{"compound": "NiRhMo", "space_group": "P63/mmc, hexagonal", "system": "on the lattice of TaRhNi", "method": "DFT (PBEsol)", "density of states within about 0.2 eV of the Fermi level [states/eV per atom]": 1.577, "spin polarisation near the Fermi level [%]": 15.68, "largest spin moment on one atom [μB]": 0.347}
{"compound": "SnIn", "space_group": "P-6m2, hexagonal", "method": "DFT (PBEsol)", "density of states within about 0.2 eV of the Fermi level [states/eV per atom]": 0.534, "mean Fermi velocity [10⁵ m/s]": 12.22, "Drude plasma energy (mean over directions) [eV]": 10.15, "Drude plasma energy (in the basal plane) [eV]": 10.21, "Drude plasma energy (along c) [eV]": 10.03, "resistivity times mean free path, ρλ (mean over directions) [10⁻¹⁶ Ω m²]": 6.704}
{"compound": "Cu2MgSbS4", "space_group": "I-42m, tetragonal", "method": "HSE06 hybrid DFT", "density of states within about 0.2 eV of the Fermi level [states/eV per atom]": 0.353}
{"compound": "Si3CSn2", "space_group": "Imm2, orthorhombic", "system": "+0.75% biaxial strain in the (100) plane", "method": "HSE03", "density of states within about 0.2 eV of the Fermi level [states/eV per atom]": 0.101, "energy relative to the unstrained cell [meV/atom]": 1.294, "mean in-plane stress, positive in tension [GPa]": 1.338}
{"compound": "Ni2PdPtSi2", "space_group": "P4mm, tetragonal", "method": "r2SCAN meta-GGA", "density of states within about 0.2 eV of the Fermi level [states/eV per atom]": 0.147}
{"compound": "LaSi2Al2", "space_group": "I4/mmm, tetragonal", "system": "on the lattice of LaGa2Al2", "method": "DFT (PBEsol)", "density of states within about 0.2 eV of the Fermi level [states/eV per atom]": 0.574, "Drude plasma energy (mean over directions) [eV]": 5.433, "Drude plasma energy (in the basal plane) [eV]": 4.666, "Drude plasma energy (along c) [eV]": 6.709, "resistivity times mean free path, ρλ (mean over directions) [10⁻¹⁶ Ω m²]": 11.42, "resistivity times mean free path, ρλ (in the basal plane) [10⁻¹⁶ Ω m²]": 15.05}
{"compound": "Ru5V", "space_group": "Cmmm, orthorhombic", "system": "on the lattice of VNi5", "method": "r2SCAN meta-GGA", "density of states within about 0.2 eV of the Fermi level [states/eV per atom]": 0.775}
{"compound": "Pd5ScSi", "space_group": "P4/mmm, tetragonal", "method": "MS-PBEl", "density of states within about 0.2 eV of the Fermi level [states/eV per atom]": 0.187}
{"compound": "ZrTe2", "space_group": "R-3m, rhombohedral", "method": "r²SCAN+D3(BJ)", "density of states within about 0.2 eV of the Fermi level [states/eV per atom]": 0.213, "mean Fermi velocity [10⁵ m/s]": 4.290}
{"compound": "Al2AgRu2Ti", "space_group": "Cmmm, orthorhombic", "method": "DFT (PBEsol)", "density of states within about 0.2 eV of the Fermi level [states/eV per atom]": 0.548}
{"compound": "In4Co2Fe", "space_group": "I4/mmm, tetragonal", "method": "r2SCAN meta-GGA", "density of states within about 0.2 eV of the Fermi level [states/eV per atom]": 0.620, "spin polarisation near the Fermi level [%]": -46.51, "largest spin moment on one atom [μB]": 2.501}
{"compound": "Pd4W", "space_group": "I4/m, tetragonal", "system": "on the lattice of WNi4", "method": "r2SCAN meta-GGA", "density of states within about 0.2 eV of the Fermi level [states/eV per atom]": 0.551, "Drude plasma energy (mean over directions) [eV]": 5.049, "Drude plasma energy (in the basal plane) [eV]": 4.912, "Drude plasma energy (along c) [eV]": 5.311, "resistivity times mean free path, ρλ (mean over directions) [10⁻¹⁶ Ω m²]": 9.501, "resistivity times mean free path, ρλ (in the basal plane) [10⁻¹⁶ Ω m²]": 10.04}
{"compound": "ZrSc2S4", "space_group": "Cmmm, orthorhombic", "method": "HSE12s", "density of states within about 0.2 eV of the Fermi level [states/eV per atom]": 0.348}
{"compound": "RuB", "space_group": "P-6m2, hexagonal", "system": "+2% biaxial strain in the (10-10) plane, other dimensions held", "method": "r2SCAN meta-GGA", "density of states within about 0.2 eV of the Fermi level [states/eV per atom]": 0.272, "mean Fermi velocity [10⁵ m/s]": 6.720, "energy relative to the unstrained cell [meV/atom]": 19.79, "mean in-plane stress, positive in tension [GPa]": 14.97}
{"compound": "ScHfZnGa", "space_group": "P4mm", "method": "DFT-LDA", "density of states within about 0.2 eV of the Fermi level [states/eV per atom]": 0.368, "mean Fermi velocity [10⁵ m/s]": 2.761}
{"compound": "WNbS2Te2", "space_group": "P3m1, trigonal", "method": "rev-vdW-DF2", "density of states within about 0.2 eV of the Fermi level [states/eV per atom]": 0.629}
{"compound": "NiZrSi4", "space_group": "R-3m, rhombohedral", "method": "WC", "remark": "doubtful: the average over energy may be far from the value at the Fermi level itself, and can even change the other way", "density of states within about 0.2 eV of the Fermi level [states/eV per atom]": 0.287}
{"compound": "YCaS2", "space_group": "R-3m, rhombohedral", "method": "rev-vdW-DF2", "density of states within about 0.2 eV of the Fermi level [states/eV per atom]": 0.328, "mean Fermi velocity [10⁵ m/s]": 6.791}
{"compound": "HfNbB2", "space_group": "Amm2, orthorhombic", "method": "DFT-LDA", "density of states within about 0.2 eV of the Fermi level [states/eV per atom]": 0.350, "mean Fermi velocity [10⁵ m/s]": 5.061}
{"compound": "Ga2Ni4TiY", "space_group": "P-6m2, hexagonal", "method": "SOGGA", "density of states within about 0.2 eV of the Fermi level [states/eV per atom]": 0.741}
{"compound": "AlAuZr", "space_group": "P63/mmc, hexagonal", "method": "BEEF-vdW", "density of states within about 0.2 eV of the Fermi level [states/eV per atom]": 0.879, "shear modulus (Hill average) [GPa]": 48.45, "Young's modulus (Hill average) [GPa]": 127.9, "elastic constant C11 [GPa]": 220.5, "elastic constant C12 [GPa]": 78.45, "elastic constant C13 [GPa]": 99.25}
{"compound": "AgSrO2", "space_group": "P4/mmm, tetragonal", "system": "+1.6% uniaxial strain along [001]", "method": "DFT-LDA", "density of states within about 0.2 eV of the Fermi level [states/eV per atom]": 0.160, "mean Fermi velocity [10⁵ m/s]": 8.037, "energy relative to the unstrained cell [meV/atom]": 1.683, "uniaxial stress, positive in tension [GPa]": 2.299}
{"compound": "TiZrHfN3", "space_group": "P3m1, trigonal", "method": "DFT (PBEsol)", "density of states within about 0.2 eV of the Fermi level [states/eV per atom]": 0.340, "shear modulus (Hill average) [GPa]": 172.1, "Young's modulus (Hill average) [GPa]": 427.3, "elastic constant C11 [GPa]": 489.9, "elastic constant C12 [GPa]": 144.7, "elastic constant C13 [GPa]": 189.6}
{"compound": "FeNb5", "space_group": "P4/mmm, tetragonal", "system": "+1.6% biaxial strain in the (001) plane", "method": "HSE06 hybrid DFT", "density of states within about 0.2 eV of the Fermi level [states/eV per atom]": 0.867, "spin polarisation near the Fermi level [%]": 3.54, "largest spin moment on one atom [μB]": 2.922, "energy relative to the unstrained cell [meV/atom]": 6.339, "mean in-plane stress, positive in tension [GPa]": 3.439}
{"compound": "Mo3RuNb4", "space_group": "P4/mmm, tetragonal", "method": "WC", "density of states within about 0.2 eV of the Fermi level [states/eV per atom]": 0.635}
{"compound": "Cu4IrTi", "space_group": "F-43m, cubic", "method": "r²SCAN-L", "density of states within about 0.2 eV of the Fermi level [states/eV per atom]": 0.808}
{"compound": "RuZrSe", "space_group": "F-43m, cubic", "method": "DFT (PBEsol)", "density of states within about 0.2 eV of the Fermi level [states/eV per atom]": 0.126, "shear modulus (Hill average) [GPa]": 55.06, "Young's modulus (Hill average) [GPa]": 148.0, "elastic constant C11 [GPa]": 227.1, "elastic constant C12 [GPa]": 124.2, "elastic constant C44 [GPa]": 57.61}
{"compound": "Pd5Co", "space_group": "P-62m, hexagonal", "method": "DFT (PBEsol)", "density of states within about 0.2 eV of the Fermi level [states/eV per atom]": 1.383, "spin polarisation near the Fermi level [%]": -71.55, "shear modulus (Hill average) [GPa]": 59.70, "Young's modulus (Hill average) [GPa]": 163.2, "elastic constant C11 [GPa]": 305.1, "elastic constant C12 [GPa]": 161.6}
{"compound": "PtZrBa", "space_group": "P4/nmm, tetragonal", "method": "optB88-vdW", "density of states within about 0.2 eV of the Fermi level [states/eV per atom]": 0.975}
{"compound": "CaPdCuGa2", "space_group": "I-4m2", "method": "DFT (PBEsol)", "density of states within about 0.2 eV of the Fermi level [states/eV per atom]": 0.482, "shear modulus (Hill average) [GPa]": 15.36, "Young's modulus (Hill average) [GPa]": 43.11, "elastic constant C11 [GPa]": 104.5, "elastic constant C12 [GPa]": 44.12, "elastic constant C13 [GPa]": 85.32}
{"compound": "Mo2WV2", "space_group": "R-3m, rhombohedral", "method": "vdW-DF-cx", "density of states within about 0.2 eV of the Fermi level [states/eV per atom]": 0.583}
{"compound": "CuO", "space_group": "P42/mmc, tetragonal", "method": "r2SCAN meta-GGA", "density of states within about 0.2 eV of the Fermi level [states/eV per atom]": 0.535, "mean Fermi velocity [10⁵ m/s]": 3.095, "shear modulus (Hill average) [GPa]": 21.76, "Young's modulus (Hill average) [GPa]": 62.52, "elastic constant C11 [GPa]": 222.4, "elastic constant C12 [GPa]": 85.95, "observed": "CuO (C2/c): shear modulus = 47 GPa (polycrystal, measured elastic data extrapolated to full density), Young's modulus = 125 GPa (polycrystal, measured elastic data extrapolated to full density)"}